Calculated properties

[r2SCAN+D3] B2 AlNi in Pm-3m: elastic constant C33 = 243 GPa, elastic constant C44 = 143 GPa, elastic constant C66 = 143 GPa; vs measured: C44 = 116 GPa
[GGA-PBEsol] Ce7Ni3 in P63mc (remark: it relaxed far from the starting structure): spin moment of Ce = 0.00 μB
[optB88-vdW] pyrite-type PtSb2: longitudinal speed of sound = 4.12 km/s, transverse speed of sound = 2.30 km/s, Debye temperature = 263 K; vs measured: Debye temperature = 325 K (single crystal, 300 K, calorimetric, approximate, n-type, n = 2.26e18 cm-3 at 77 K, heat capacity)
[r2SCAN+D4] tetragonal Ga3Rh in P42/mnm: lattice constant a = 6.465 Å, lattice constant c = 6.520 Å; vs measured: a = 6.481, c = 6.527 Å (powder XRD)
[PET-OMat (a learned potential that was trained on PBE), at its own relaxed structure and not DFT's] zincblende HgSe in F-43m: volume = 31 Å³ per atom; vs measured: volume = 28.07 Å³/atom (diffraction)
[GGA-PBEsol] siderite (FeCO3): bulk modulus = 122 GPa; vs measured: bulk modulus = 120 GPa (siderite, 298 K)
[rev-vdW-DF2] In6S7 in P21/m: formation energy = -0.6 eV per atom
[AM05] orthorhombic CdEuGeS4 in Ama2: lattice constant a = 10.128 Å, lattice constant b = 10.029 Å, lattice constant c = 6.403 Å
[vdW-DF-cx] NZP-type RbTi2P3O12: isotropic shear modulus = 58.0 GPa, isotropic Young's modulus = 149 GPa, isotropic Poisson's ratio = 0.288, elastic constant C11 = 163 GPa, elastic constant C12 = 65.0 GPa, elastic constant C13 = 102 GPa
[RPBE] huntite-type GdFe3B4O12: spin moment of Gd = 6.83 μB, spin moment of Fe = 3.83 μB
[HSE06 hybrid DFT] rhombohedral Ag5IO6 in R-3c, r2SCAN-optimized structure: theoretical band gap = 1.1 eV; vs measured: band gap = 1.4 eV (optical)
[r2SCAN+rVV10] cubic ZnTe in F-43m: cohesive energy = 2.63 eV per atom; vs measured: cohesive energy = 107 kcal/mol
[revPBE] CaTi2O4-type Cr2MgO4: spin moment of Cr = 2.31 μB; vs measured: Cr2MgO4 (I41/amd): ordered moment = 1.63 μB (for Cr, neutron powder diffraction)
[r2SCAN+D4] monoclinic CrSrO4 in P21/c: formation energy = -2.6 eV per atom; vs measured: formation enthalpy = -1435 kJ/mol, or -2.479 eV/atom (monoclinic)
[GGA-PBE] D88 Zr5Si3: longitudinal speed of sound = 6.42 km/s, transverse speed of sound = 3.78 km/s, Debye temperature = 465 K; vs measured: Debye temperature = 434 K (calorimetric, low-temperature specific heat)
[rev-vdW-DF2] C15 Ni2Sc: spin moment of Sc = 0.00 μB, spin moment of Ni = 0.00 μB
[r2SCAN meta-GGA] cubic Pt3Li2B in P4332: formation energy = -0.6 eV per atom
[r2SCAN+D3] cubic Nb in Im-3m: elastic constant C33 = 262 GPa, elastic constant C44 = 12.8 GPa, elastic constant C66 = 12.8 GPa; vs measured: C44 = 29 GPa (bcc, single crystal, 300 K, adiabatic)
[HSE06+D3] orthorhombic CuCa2O3 in Immm: elastic constant C33 = 299 GPa, elastic constant C44 = 124 GPa, elastic constant C66 = 48.3 GPa
[an optimally tuned hybrid with spin-orbit coupling] tetragonal BiOCl, after r2SCAN+rVV10 structural relaxation: theoretical band gap = 3.9 eV; vs measured: band gap = 3.44 eV (tetragonal, powder, UV-vis diffuse reflectance)
[HSE06 hybrid DFT] orthorhombic NaScSe2O6 in Pnma: formation energy = -1.8 eV per atom
[DFT-LDA] CoGa3 in P42/mnm: formation energy = -0.3 eV per atom; vs measured: formation enthalpy = -117.6 kJ/mol (powder, 298 K, direct synthesis calorimetry)
[r2SCAN0] Sr2YbNbO6 in P21/c: formation energy = -3.4 eV per atom
[r2SCAN+rVV10] ferroelectric NaNO2: elastic constant C33 = 79.2 GPa, elastic constant C44 = 16.2 GPa, elastic constant C66 = 9.0 GPa
[SCAN] 3R-CrCuO2: theoretical band gap = 2.1 eV; vs measured: band gap = 3.2 eV
[DD-r2SCANH with spin-orbit coupling] monoclinic V2ZnBa2O8 in P21/c, r2SCAN-optimized structure: theoretical least direct gap = 6.50 eV
[HSEsol] tetragonal Sn2ZnSr2OS6 in P-421m: lattice constant a = 9.613 Å, lattice constant c = 6.283 Å; vs measured: a = 9.664, c = 6.33 Å (tetragonal)
[r2SCAN meta-GGA] cubic K in Im-3m: bulk modulus = 3 GPa; vs measured: bulk modulus = 3.2 GPa (300 K)
[SCAN] rocksalt LaTe in Fm-3m: elastic constant C33 = 145 GPa, elastic constant C44 = 9.5 GPa, elastic constant C66 = 9.5 GPa
[PET-MAD (a learned potential that was trained on r2SCAN), at its own relaxed structure and not DFT's] phenacite (Be2SiO4): formation energy = -3.0 eV per atom; vs measured: formation enthalpy = -2117 kJ/mol (298 K)
[SCAN] hexagonal MnCsBr3 in P63/mmc: isotropic shear modulus = 6.98 GPa, isotropic Young's modulus = 18.3 GPa, isotropic Poisson's ratio = 0.310, elastic constant C11 = 29.7 GPa, elastic constant C12 = 10.3 GPa, elastic constant C13 = 5.7 GPa
[MS2] cubic perovskite SrGeO3: theoretical least direct gap = 1.29 eV; vs measured: smallest direct gap = 3.5 eV (cubic perovskite)